Computed values

BLYP predicts that NiAs-type CrTe (space group P63/mmc) (-3% biaxial strain in the (0001) plane) has an electronic DOS in a window of about ±0.2 eV centered on the Fermi energy of 0.494 states/eV per atom, a Fermi velocity averaged over the Fermi surface of 3.439 10⁵ m/s, a spin polarization near the Fermi level of 69.82 %, a maximum site-projected spin moment of 3.796 Bohr magnetons, a strain energy Es of 13.19 meV/atom and a mean in-plane stress σ∥ (positive = tensile) of -2.819 GPa. In the lab, unstrained CrTe (NiAs type, P63/mmc) shows an ordered moment of 2.45 μB (for Cr).
DFT (PBEsol) predicts that NiCo3Si4 (space group R3) has an electronic DOS in a window of about ±0.2 eV centered on the Fermi energy of 0.389 states/eV per atom.
LDA (VWN) predicts that NbWS3Te (space group P3m1) (lattice parameters set to NbVS3Te values) has an electronic DOS in a window of about ±0.2 eV centered on the Fermi energy of 0.465 states/eV per atom.
revPBE predicts that L12 ScIn3 has an electronic DOS in a window of about ±0.2 eV centered on the Fermi energy of 0.525 states/eV per atom and a Fermi velocity averaged over the Fermi surface of 5.718 10⁵ m/s.
DFT (PBEsol) predicts that dinickel germanide (Ni2Ge) (space group P6_3/mmc) (at p = 4.5 GPa) has an electronic DOS in a window of about ±0.2 eV centered on the Fermi energy of 0.593 states/eV per atom.
rev-vdW-DF2 gives Ag2CuSn (space group Pmm2) (+3% shear deformation between [001] and [100]) an electronic DOS in a window of about ±0.2 eV centered on the Fermi energy of 0.257 states/eV per atom.
DFT (PBEsol) predicts that diiron arsenide (Fe2As) (space group P4/nmm) (ferromagnetically ordered) has an electronic DOS in a window of about ±0.2 eV centered on the Fermi energy of 0.995 states/eV per atom, a spin polarization near the Fermi level of -73.32 % and a maximum site-projected spin moment of 2.191 Bohr magnetons. Experiment gives Fe2As (Cu2Sb type, P4/nmm) an ordered moment of 2.05 μB (for Fe, M(II) site).
AM05 predicts that hafnium mononitride (HfN) (space group P6_3/mmc) has an electronic DOS in a window of about ±0.2 eV centered on the Fermi energy of 0.377 states/eV per atom and a Fermi velocity averaged over the Fermi surface of 4.986 10⁵ m/s.
DFT (PBE) predicts that SrNi5 (space group P6/mmm) (lattice parameters set to LaNi5 values) has an electronic DOS in a window of about ±0.2 eV centered on the Fermi energy of 1.177 states/eV per atom, a spin polarization near the Fermi level of -48.10 % and a maximum site-projected spin moment of 0.484 Bohr magnetons.
DFT (PBEsol) predicts that RuCoAl2 (space group P4/mmm) (+6.75% shear deformation between [110] and [001]) has an electronic DOS in a window of about ±0.2 eV centered on the Fermi energy of 0.582 states/eV per atom, a Fermi velocity averaged over the Fermi surface of 3.813 10⁵ m/s, a strain energy Es of 23.32 meV/atom and a τ_shear of 9.048 GPa.
rev-vdW-DF2 gives WCoPtNi (space group Pmmm) an electronic DOS in a window of about ±0.2 eV centered on the Fermi energy of 1.315 states/eV per atom.
DFT (PBE) predicts that hexagonal nickel(II) selenide (-1% (11-20) biaxial strain) has an electronic DOS in a window of about ±0.2 eV centered on the Fermi energy of 0.602 states/eV per atom.
LAK predicts that MoC (space group P63/mmc) has an electronic DOS in a window of about ±0.2 eV centered on the Fermi energy of 0.354 states/eV per atom and a Fermi velocity averaged over the Fermi surface of 3.891 10⁵ m/s.
DFT (PBEsol) predicts that VTaTe4 (space group P2/m) (lattice parameters set to VPtTe4 values) has an electronic DOS in a window of about ±0.2 eV centered on the Fermi energy of 0.672 states/eV per atom, a spin polarization near the Fermi level of 43.31 % and a maximum site-projected spin moment of 1.729 Bohr magnetons.
DFT (PBE) predicts that RuCuNb2 (space group P4/mmm) has an electronic DOS in a window of about ±0.2 eV centered on the Fermi energy of 0.790 states/eV per atom and a Fermi velocity averaged over the Fermi surface of 3.319 10⁵ m/s.
PW91 gives rock-salt ferrous oxide an electronic DOS in a window of about ±0.2 eV centered on the Fermi energy of 0.674 states/eV per atom, a Fermi velocity averaged over the Fermi surface of 3.039 10⁵ m/s, a spin polarization near the Fermi level of -99.26 % and a maximum site-projected spin moment of 3.543 Bohr magnetons. Measurements on it find an ordered moment of 4.03 μB (for Fe, for the composition Fe₀.₉₉O, at 8 K, by neutron diffraction, on a powder).
DFT (PBE) gives AgGaOS (space group Pmm2) an electronic DOS in a window of about ±0.2 eV centered on the Fermi energy of 0.110 states/eV per atom.
r2SCAN+D3(BJ) predicts that NbMoS3Se (space group P3m1) (at p = 2 GPa) has an electronic DOS in a window of about ±0.2 eV centered on the Fermi energy of 0.436 states/eV per atom.
DFT (PBE) gives CoNi2Fe2 (space group I4/mmm) (lattice parameters set to CoNi2Al2 values) an electronic DOS in a window of about ±0.2 eV centered on the Fermi energy of 0.914 states/eV per atom, a spin polarization near the Fermi level of -65.39 %, a maximum site-projected spin moment of 2.826 Bohr magnetons, an unscreened plasma energy averaged over polarisation directions of 5.803 eV, a basal-plane Drude plasma energy ħω_p of 5.934 eV and a c-axis unscreened plasma energy of 5.533 eV.
TPSS predicts that antimony (Sb) (space group I4_1/amd) has an electronic DOS in a window of about ±0.2 eV centered on the Fermi energy of 0.529 states/eV per atom and a Fermi velocity averaged over the Fermi surface of 14.18 10⁵ m/s.
DFT (PBEsol) gives gamma′-Fe3PdN an electronic DOS in a window of about ±0.2 eV centered on the Fermi energy of 0.895 states/eV per atom, a spin polarization near the Fermi level of -56.32 %, a Hill shear modulus of 97.94 GPa, a Young's modulus (Voigt–Reuss–Hill average) of 255.2 GPa, a C11 of 367.3 GPa and a C12 of 140.0 GPa.
PW91 gives Y4Pd4AlBi (space group P4/m) (-1.5% uniaxial strain along [100]) an electronic DOS in a window of about ±0.2 eV centered on the Fermi energy of 0.569 states/eV per atom and a uniaxial stress σ (positive in tension) of -1.299 GPa.
DFT (PBE) gives Hf2Nb3N5 (space group R-3m) (at 20 GPa) an electronic DOS in a window of about ±0.2 eV centered on the Fermi energy of 0.376 states/eV per atom.
DFT (r2SCAN) gives HfTa2Nb2C5 (space group Imm2) an electronic DOS in a window of about ±0.2 eV centered on the Fermi energy of 0.279 states/eV per atom.